Simulation summary

formula & space group & case & lab value & method & volume [Å³ per atom] \\
\hline
tetragonal NaLiSrSiO4 & I-4 & - & - & AM05 & 12.1 \\
tetragonal MgMo2Pt3 & P4/mmm & - & - & r²SCAN+SOC & 15.2 \\
tetragonal ZrCuSiP & P4/nmm & - & - & PET-OMAD-S (machine-learned potential) & 14.8 \\
trigonal RbMoTeO6 & P312 & - & - & PBEsol+U & 17.0 \\
La3TaO7 & C2221 & - & - & DFT-HSE06 & 15.2 \\
Cd3Hg3Se2Te4 & Cm & +2.4% uniaxial strain along [010] & - & PET-MAD-S 1.6 (machine-learned potential) & 33.5 \\
monoclinic silicon arsenide & C2/m & at a pressure of 3 GPa & - & SCAN+rVV10 & 20.9 \\
monoclinic SrInClBr2 & P21/m & - & - & vdW-DF3-opt1 & 32.3 \\
tetragonal ordered CuIn0.5Al0.5Se2 & I-4 & - & - & WC & 23.0 \\
trigonal GeSi5C6 & P3m1 & - & - & r²SCAN+D3(BJ) & 10.5 \\
monoclinic HfZr5Ga3N3 & Cm & - & - & DFT-r2SCAN & 16.0 \\
monoclinic Cd6SSe5 & C2/m & - & - & PET-OMAD-S (machine-learned potential) & 21.9 \\
trigonal Ru3AgNi2 & P3m1 & - & - & AM05 & 13.0 \\
Mg4STe3 & Cm & - & - & PET-OMat-S (machine-learned potential) & 31.3 \\
tetragonal WPtCd & P4/nmm & - & - & DFT-r2SCAN & 16.9 \\
2H-YCuO2 & P63/mmc & - & - & AM05 & 15.2 \\
rhombohedral Ti2GaN & R-3m & at a pressure of 5 GPa & - & PET-OMAD-S (machine-learned potential) & 12.3 \\
tetragonal NbMoPd & P4/nmm & +2% isotropic strain within the (001) plane & - & DFT-PBEsol & 16.2 \\
orthorhombic ordered Ga0.25Al0.75As & Pmm2 & - & - & DFT-r2SCAN & 22.9 \\
rhombohedral sodium hexafluoroarsenate & R-3 & - & - & DFT-PBEsol & 14.2 \\
cubic Ta3Ir & Pm-3n & - & - & HISS+SOC & 16.8 \\
rhombohedral ordered Ga0.5Al0.5As0.25Sb0.75 & R3m & - & - & DFT-r2SCAN & 27.6 \\
ZrPdSn & P63mc & - & ZrPdSn (F-43m): volume 21.05 Å³/atom (diffraction) & DFT-r2SCAN & 20.3 \\
monoclinic AlBrI2 & Cm & - & - & DFT (LDA) & 34.7 \\